Calculated properties

RPBE gives CoCu5Sn6 in R-3 (+1.5% biaxial strain in the (0001) plane) a calculated band-gap energy of 0.00 eV.
PBE+D3(BJ) gives ZnSnO₂ in No. 129 a calculated band-gap energy of 1.31 eV.
HSE06 hybrid DFT predicts that Cs2CuInI6 in Fm-3m (at 1 GPa) has a calculated band-gap energy of 0.00 eV.
DFT (PBE) predicts that AgInPCl in No. 187 (at 4 GPa) has a calculated band-gap energy of 0.00 eV.
PBEsol0 predicts that Pb₂ZrTiO₆ in No. 25 (-4.5% uniaxial strain along [010]) has a calculated band-gap energy of 4.00 eV.
r2SCAN meta-GGA gives WVS₃Se in No. 156 a calculated band-gap energy of 0.00 eV.
DFT (PBEsol) gives CoAgAl2 in P4/mmm (spins alternating (001) planes) a calculated band-gap energy of 0.00 eV.
HSE06 hybrid DFT predicts that GaAl₅N₆ in No. 156 has a calculated band-gap energy of 4.83 eV.
HSE06@PBE predicts that Li₁₂TeMoN₈ in No. 115 has a calculated band-gap energy of 3.88 eV.
r2SCAN meta-GGA gives O3-LiCoO₂ (+1% uniaxial strain along [0001]) a calculated band-gap energy of 1.81 eV.
When Li3VO4 (Pmn21) at ambient pressure is measured, the optical gap is 3.87 eV (single crystal, UV-visible transmission edge). DFT (PBE) predicts that Li3VO4 in Pmn21 (at 6 GPa) has a calculated band-gap energy of 4.06 eV.
DFT-LDA gives Mn₂NiCuSb₂ in No. 160 a calculated band-gap energy of 0.00 eV.
HSE06 hybrid DFT gives ordered GeSe₀.₅Te₀.₅ in No. 156 a calculated band-gap energy of 0.60 eV.
DFT (PBEsol) predicts that TaSbO₅ in No. 6 (+3.6% uniaxial strain along [010], other dimensions held) has a calculated band-gap energy of 0.32 eV.
HSE06@PBE predicts that MgBe₂P₂ in No. 164 (-2.4% uniaxial strain along [11-20], other dimensions held) has a calculated band-gap energy of 1.05 eV.
Measurements on Ga0.75Al0.25N (alloy, amorphous) find an optical gap of 4.1 eV (film, from transmission cutoff near 300 nm, UV-visible transmission). HSE06@PBE predicts that ordered Ga₀.₇₅Al₀.₂₅N in No. 156 (+2% uniaxial strain along [0001], other dimensions held) has a calculated band-gap energy of 3.15 eV.
DFT (PBE) gives Sn2GeGa in Cm (on the lattice of Sn2GeSi) a calculated band-gap energy of 0.00 eV.
r2SCAN meta-GGA predicts that Cs₄WTeO₆ in No. 143 has a calculated band-gap energy of 2.66 eV.
DFT (PBE) predicts that Hf5C2N3 in R-3m (+2.4% biaxial strain in the (0001) plane) has a calculated band-gap energy of 0.00 eV.
When NbTe2 (phase not stated) at ambient pressure is measured, the band gap is 0 eV (metallic, no gap). PBE+D3(BJ) gives NbTe₂ in No. 160 (at 8 GPa) a calculated band-gap energy of 0.00 eV.
Experiment gives unstrained SiO2 (quartz, P3121) a band gap of 9.0 eV (approximate). HSE06@PBE predicts that alpha-quartz SiO2 in P3121 (+2.25% biaxial strain in the (0001) plane) has a calculated band-gap energy of 7.55 eV.
AM05 gives BC8 Ge a calculated band-gap energy of 0.00 eV.
GFN1-xTB (tight binding) gives Si₉C in No. 44 (remark: doubtful: so small a gap may close between the k-points) a calculated band-gap energy of 0.08 eV.
HSE06@PBE predicts that YBiTe₃ in No. 160 has a calculated band-gap energy of 1.23 eV.